NaGa₃Se₅ (P2₁/c)
functional: HSE06
theoretical direct band gap: 2.66 eV

PtGa₂V₂Te₇ (R3m)
functional: HSE06
theoretical direct band gap: 0.94 eV

CdTe (P6₄22)
functional: HSE06
theoretical direct band gap: 1.08 eV
lab value: CdTe (sphalerite, F-43m): band gap = 1.5 eV (at Γ)

Mn₃ScO₆ (P1)
functional: HSE06
theoretical direct band gap: 2.53 eV

In₂Ga₃O₆N (P6₃mc)
functional: HSE06
theoretical direct band gap: 2.43 eV
theoretical band-gap energy (incl. SOC): 2.42 eV

ZnGa₂SiN₄ (I-42m)
functional: HSE06
theoretical direct band gap: 3.99 eV

B3 BeTe
functional: HSE06
theoretical direct band gap: 4.47 eV
ρ_calc: 5.07 g/cm^3
signed distance to the hull of all other phases (positive above): -500 meV atom⁻¹
lab value: smallest direct gap = 4.1 eV (zinc blende, 300 K, optical reflection), density = 5.09 g/cm³ (zincblende, calculated (X-ray) density)

Ca2V2O7 (Ima2)
functional: r²SCAN
theoretical direct band gap: 2.29 eV
lab value: Ca2V2O7 (P-1): band gap = 2.67 eV (powder, UV-visible absorption edge)

SnO2 (C2/m)
functional: HSE06
theoretical direct band gap: 2.95 eV
lab value: SnO2 (P42/mnm): band gap = 3.6 eV (300 K, optical)

ordered CeTa₁.₅Nb₁.₅S₆ (R32)
functional: HSE06
theoretical direct band gap: 1.31 eV

ordered Hg₀.₂₅Zn₀.₇₅O (Pmn2₁)
functional: HSE06
theoretical direct band gap: 1.23 eV

Sb₄B₂O₉ (P2₁2₁2)
functional: HSE06
theoretical direct band gap: 4.41 eV
theoretical band-gap energy (incl. SOC): 4.23 eV
ρ_calc: 3.41 g/cm^3
signed distance to the hull of all other phases (positive above): 6 meV atom⁻¹